DFT results

HSE06 predicts that a Ba3In4Ge2(010) slab (C2/m) (slab thickness = 9.5 Å) has a work function Φ of 3.41 eV.

MACE-MPA-0 (machine-learned potential) gives SnCoGe (F-43m) a polycrystalline P-wave velocity of 4.252 km s⁻¹, a polycrystalline transverse sound velocity of 2.087 km s⁻¹ and a Debye temperature from elastic constants of 268.9 K.

r²SCAN predicts that a neutral O_{i} center in Ta2NbSbO10 (Cm) (vs. pure elements, 28 atoms/cell) (remark: doubtful: it includes the strain energy of another functional's geometry) has a formation energy of 0.63 eV.

HSE06 predicts that a MgNb2Rh3(110) slab (P4/mmm) (slab thickness = 8.3 Å) has a calculated energy gap of 0.00 eV.

HSE06 predicts that a Sn2HgBi2(100) slab (P4/mbm) (slab thickness = 12.9 Å) (remark: doubtful) has a work function Φ of 4.06 eV.

PBEsol gives Na2LaYS4 (P2/m) a S–neighbour distance averaged over the 6 closest atoms of 2.864 Å.

PBEsol gives a Mg3VRh4(10-10) slab (R-3m) (slab thickness = 3.7 Å) a surface formation energy of 2.02 J/m^2.

optPBE-vdW gives a neutral Na_{Ba} center in NaBa3SbO6 (R-3c) (44-atom host supercell) a total spin magnetic moment of the cell of 0.982 μ_B and a maximum atom-resolved spin moment of 0.052 μ_B.

HISS predicts that a TaMo2CN2(11-20) slab (P-6m2) (slab thickness = 5.8 Å) (remark: doubtful: it includes the strain energy of another functional's geometry) has a surface formation energy of 3.39 J/m^2.

r2SCAN+rVV10 predicts that an isolated sheet of HfSTe (P2/m) (2L) has a cleavage energy of 0.32 J/m^2.

HSE06 predicts that Y5Sn3 (I4/mcm) (remark: doubtful: it includes the strain energy of another functional's geometry) has a formation energy from the elements of -0.83 eV per atom. Measurements on Y5Sn3 (P63/mcm) find a formation enthalpy of -0.7545 eV/atom (calorimetry).

HSEsol predicts that Zr2TiMnS6 (R3) (remark: doubtful) has a maximum atom-resolved spin moment of 4.266 μ_B.

r2SCAN+D3(BJ) gives a B_{Sn} center in Ca2SnO4 (Pbam) (1 of 4 replaced) a total spin magnetic moment of the cell of 1 μ_B and a maximum atom-resolved spin moment of 0.482 μ_B.

PBEsol predicts that a (010)-oriented film of LuNi (thickness ≈ 8 Å, Sc substituted for the outermost Lu) has a density of states within about 0.2 eV of the Fermi energy of 0.812 states/eV per atom.

PBEsol gives a W_{Pt} center (site 2 of 2) in FePt3 (P4/mmm) (1 of 24 replaced) a ΔE_sub of -0.31 eV.

r²SCAN gives Ir2RhPt (P4/mmm) a density of states within about 0.4 eV of the Fermi energy of 1.261 states/eV per atom.

r2SCAN+SOC predicts that a Hf2Nb3C2N3(100) slab (C2/m) (slab thickness = 4.6 Å) has a work function Φ of 4.69 eV.

r2SCAN+rVV10 predicts that a neutral Si_{Al} center (8-fold site) in Fe2AlSi (Pm-3m) (vs. pure elements, 32 atoms/cell) has a formation energy of -0.52 eV.

r2SCAN+rVV10 gives SnSTe (P21/m) a cell length a of 6.279 Å, a length of lattice vector b of 4.014 Å, a c of 6.927 Å, a mass per unit volume of 5.458 g cm⁻³, an average nearest-neighbour interatomic distance of 2.716 Å and a S–neighbour distance averaged over the 3 closest atoms of 2.606 Å.

r²SCAN gives ordered TiTa0.5Nb0.5C2 (R-3m) a density of states within about 0.4 eV of the Fermi energy of 0.287 states/eV per atom.

r²SCAN predicts that a Sr2Cu2CoO2S2(100) slab (I4/mmm) (slab thickness = 3.8 Å) has a density of states within about 0.2 eV of the Fermi energy of 0.184 states/eV per atom, a spin polarization near the Fermi level of -49.78 % and a maximum atom-resolved spin moment of 2.284 μ_B.

LDA predicts that an Y2ZrZn3(10-10) slab (P-3m1) (slab thickness = 16.8 Å) (remark: doubtful: it includes the strain energy of another functional's geometry) has a surface formation energy of 1.47 J/m^2.

optB88-vdW gives a MoRu6(100) slab (C2/m) (slab thickness = 8.4 Å) a density of states within about 0.2 eV of the Fermi energy of 1.123 states/eV per atom.

r²SCAN gives HfNb2VN4 (P3m1) an atomic volume of 10.4 Å³ per atom.

r²SCAN predicts that a neutral Si vacancy (site 2 of 6) in SnSi6 (C2/m) (42-atom cell) has a mean radial displacement of the defect's first coordination shell (positive outward) of -0.500 Å and a maximum host-atom displacement Δr_max of 1.581 Å.

HSE06 predicts that ordered In0.6Ga0.4P0.4As0.6 (C2) has a calculated energy gap of 0.98 eV.

LDA gives W2Ru2CoPdSi6 (Fmm2) a density of states within about 0.4 eV of the Fermi energy of 0.368 states/eV per atom.

MACE-MPA-0 (machine-learned potential) gives ordered Ba2Si0.5Ge0.5O4 (Pm) a GH of 13.74 GPa, a Young's modulus (Voigt–Reuss–Hill average) of 36.03 GPa, a maximum phonon frequency at Γ (simulation cell) of 844.0 cm^-1, a ΔH_mix relative to Ba2SiO4 (P21/m) and Ba2GeO4 (P21/m) of 2.865 meV/atom, an isotropic Poisson ratio (VRH) of 0.311 and a polycrystalline P-wave velocity of 3.218 km s⁻¹.

SevenNet-l3i5 (machine-learned potential) gives Ti3TaRu2 (P4/mmm) a lowest zone-center optical phonon frequency (negative if imaginary) of 63.69 cm^-1.

HSE06 predicts that a neutral Rh_{i} center in Ba6RhSb2 (P31m) (27-atom host supercell) has a density of states within about 0.4 eV of the Fermi energy of 0.568 states/eV per atom.

SG4 gives the (100) surface of Au6Ag2Zn3 (C2/m) (4.6 Å film) a work function Φ of 4.63 eV.

r²SCAN predicts that a neutral Ar_{i} center in La3Ru2 (R-3c) (30-atom host supercell) (remark: doubtful: the cells may differ in a second way, such as a distortion that only some of them made, so their differences needn't come from the stated change) has a density of states within about 0.4 eV of the Fermi energy of 0.561 states/eV per atom.